Simulation summary

Task: estimate the r²SCAN+rVV10 result for Cs2Cd2BrCl5 (Cm, No. 8).
Answer: volume per atom 29.1 Å^3/atom

Task: estimate the HSE06 result for V3Ta5 (P4/mmm, No. 123).
Answer: volume per atom 16.3 Å^3/atom

Task: estimate the OFR2 result for TaTi2Ru3 (P4/mmm, No. 123).
Answer: volume per atom 14.7 Å^3/atom

Task: estimate the r²SCAN result for Tl2BiAsTe4 (P2/m, No. 10).
Answer: volume per atom 33.5 Å^3/atom

Task: estimate the HSE06 result for SnPb3CGe3 (P3m1).
Answer: volume per atom 27.3 Å^3/atom

Task: estimate the PET-OMAD-S (machine-learned potential) result for chalcopyrite-type ZnSiP2 (+2% biaxial strain in the (100) plane).
Answer: volume per atom 19.1 Å^3/atom

Task: estimate the r²SCAN result for ilmenite-type MgGeO3 (+1% uniaxial strain along [0001]).
Answer: volume per atom 9.8 Å^3/atom
In experiments on unstrained MgGeO3 (R-3), the volume is 9.67 Å³/atom (diffraction).

Q: What does BLYP give for Nb (Im-3m) (-1.5% uniaxial strain along [001])?
A: The volume per atom is 18.7 Å^3/atom.
When unstrained Nb (Im-3m) is measured, the volume is 18.56 Å³/atom (diffraction).